First-principles data

Formula & Space group & System & Theory & Remark & Result & measured \\
\hline
Hf2WTiO8 & Cmm2 & - & DFT-PBEsol & - & magnetization M 0.17 μB per atom & - \\
Sc2YAlO6 & R3 & - & MACE-MPA-0+D3(BJ) (machine-learned potential) & - & Voigt–Reuss–Hill shear modulus 79.86 GPa; Young's modulus (Voigt–Reuss–Hill average) 208.1 GPa; second-order elastic constant C$_{11}$ 309.0 GPa; second-order elastic constant C$_{12}$ 145.9 GPa; second-order elastic constant C$_{13}$ 108.6 GPa; second-order elastic constant C$_{33}$ 254.2 GPa & - \\
tetragonal PtS (platinous sulfide) & P4$_{2}$/mmc & +0.75% biaxial strain in the (001) plane & PET-MAD-S 1.6 (machine-learned potential) & - & minimum optical phonon frequency ω$_{min}$ at the Γ point (imaginary modes negative) 107.0 1/cm & - \\
Ag2PdSn & Pm & +1% biaxial strain in the (001) plane & DFT-PBE & - & volume per atom 18.4 Å³ per atom & - \\
W3MoS6Se2 & Imm2 & - & rev-vdW-DF2 & - & E$_{f}$ -0.90 eV per atom & - \\
AlPO4 & P21 & +1.5% biaxial strain in the (010) plane & DFT (LDA) & - & elastic strain energy 1.021 meV per atom; average of the two in-plane principal stresses (tension taken as positive) 0.732 GPa & - \\
Hf2Zr3C5 & R-3m & -1% biaxial strain in the (10-10) plane & PET-OMat-S (machine-learned potential) & - & volume per atom 12.7 Å³ per atom & - \\
Cs3TaO8 & I-42m & +3% biaxial strain in the (110) plane & DFT (r2SCAN) & - & computed minimum direct band gap 3.815 eV & - \\
monoclinic ordered W$_{0.5}$Mo$_{0.5}$STe & Cm & +0.75% biaxial strain in the (100) plane & rev-vdW-DF2 & - & volume per atom 22.5 Å³ per atom & - \\
ScAlO3 & R3 & R3 order with 71% unlike pairs & DFT-PBEsol & - & E$_{f}$ -3.30 eV per atom & - \\
tetragonal tungstic oxide & P4/ncc & - & DFT (r2SCAN) & doubtful: it includes the strain energy of another functional's geometry & energy relative to the Pbcm phase 3.58 meV per atom & - \\
antifluorite dilithium oxide & - & - & DFT-PBE & - & computed band gap 4.96 eV & band gap 8.0 eV \\
orthorhombic NbTi$_{2}$HfSi$_{4}$ & Pmmm & -2.4% biaxial strain in the (001) plane & DFT (r2SCAN) & - & unit cell dimension a 3.569 angstrom; lattice parameter b 4.389 angstrom; cell length c 7.748 angstrom; crystallographic density D$_{x}$ 6.559 g/cm3; mean nearest-neighbour distance 2.622 angstrom; minimum first-shell distance around Nb 2.608 angstrom & - \\
tetragonal TlCr$_{2}$ & I4/mmm & - & SevenNet-0 (machine-learned potential) & - & minimum optical phonon frequency ω$_{min}$ at the Γ point (imaginary modes negative) 85.59 1/cm & - \\
RuNiSi2 & P21 & -0.8% biaxial strain in the (100) plane & DFT (LDA) & - & unit cell dimension a 4.573 angstrom; lattice parameter b 4.543 angstrom; cell length c 4.502 angstrom; crystallographic density D$_{x}$ 7.668 g/cm3; mean nearest-neighbour distance 2.349 angstrom; minimum first-shell distance around Si 2.328 angstrom & - \\
24R-SiC & R3m & +2.4% biaxial strain in the (0001) plane & MACE-MPA-0 (machine-learned potential) & - & volume per atom 11.0 Å³ per atom & unstrained SiC (24-layer polytype, R3m): volume 10.37 Å³/atom (diffraction) \\